{"compound": "Ta2NiPdAl2", "space_group": "C2/m", "method": "SevenNet-l3i5 (machine-learned potential)", "bulk modulus [GPa]": 182}
{"compound": "TiSnS2Se2", "space_group": "Pm", "system": "pressurized to 2 GPa", "method": "r2SCAN meta-GGA", "density of states within about 0.2 eV of the Fermi level [states/eV per atom]": 0.202}
{"compound": "MgHg2Zn2S5", "space_group": "I-4m2", "method": "HSE06 hybrid DFT", "volume [Å³/atom]": 23}
{"compound": "Ca2AgCuP2", "space_group": "P-6m2", "method": "vdW-DF2", "volume [Å³/atom]": 21}
{"compound": "AlBAsSb", "space_group": "Pmm2", "system": "uniaxially strained by +4.5% along [001]", "method": "r2SCAN meta-GGA", "longest distance from B to its first shell of neighbours [Å]": 2.326, "mean transverse strain [%]": -1.151}
{"compound": "Al5BN6", "space_group": "P31m", "system": "uniaxially strained by +1% along [0001]", "method": "DD-RSH-CAM", "calculated smallest direct gap [eV]": 6.718}
{"compound": "Mg2CdSc6Ga3", "space_group": "Cmmm", "method": "DFT (PBEsol)", "volume [Å³/atom]": 20}
{"compound": "K3Ag3Bi2", "space_group": "R-3m", "method": "MACE-MPA-0 (machine-learned potential)", "formation energy [eV/atom]": -0.3}
{"compound": "magnesium gallate", "space_group": "R3m", "experiment": "MgGa2O4 (spinel, Fd-3m): thermal conductivity = 16.26 W/(m K) (single crystal, 298 K)", "method": "PET-OMat-S (machine-learned potential)", "mean lattice thermal conductivity at 300 K [W/(m K)]": 14.53, "lattice thermal conductivity across the c axis at 300 K [W/(m K)]": 13.92, "lattice thermal conductivity along the c axis at 300 K [W/(m K)]": 15.74, "mean lattice thermal conductivity at 300 K with a single isotope of each element [W/(m K)]": 14.68}
{"compound": "ZnSe", "space_group": "R3m", "experiment": "ZnSe (F-43m): volume = 22.76 Å³/atom (diffraction)", "method": "r2SCAN meta-GGA", "volume [Å³/atom]": 23}
{"compound": "C2BrNO", "space_group": "P-1", "system": "pressurized to 1.5 GPa", "method": "rVV10", "lowest optical phonon at the zone centre (negative if imaginary) [cm⁻¹]": 46.02}
{"compound": "Ag5In", "space_group": "P4/mmm", "method": "PET-OMAD-S (machine-learned potential)", "formation energy [eV/atom]": 0.0}